Computed values

Formula; Space group; Case; experimental value; Functional; Average volume per atom [Å3/atom]
Mg₂Sc₆O; No. 225; -; -; r²SCAN; 21
K₂PbZnF₆; No. 225; -; -; PET-MAD-S 1.6+D3(BJ) (machine-learned potential); 17
PdPt₂Cu; No. 123; -; -; HSE; 14
SrIr₃Ga₂; No. 191; -; -; SCAN+rVV10; 17
ScBN2; R3m; -; -; optB88-vdW; 10
TiTa₂W; No. 123; -; -; HSE; 17
SrAgGaGe₂; No. 119; -; -; OFR2; 21
CaCuO2; P4/mmm; +1% biaxial strain in the (100) plane; -; SOGGA; 12
K2CdThTe3S; Pm; -; -; r2SCAN+D4; 35
Au2SnInSb; P3m1; -; -; r²SCAN; 24
caesium hexafluorobromate; No. 166; +2.25% biaxial strain in the (11-20) plane; unstrained CsBrF6 (R-3): volume = 17.48 Å³/atom (diffraction); r2SCAN+D4; 19
CuIr₂Sn₂; No. 12; -; -; GGA-PBEsol; 18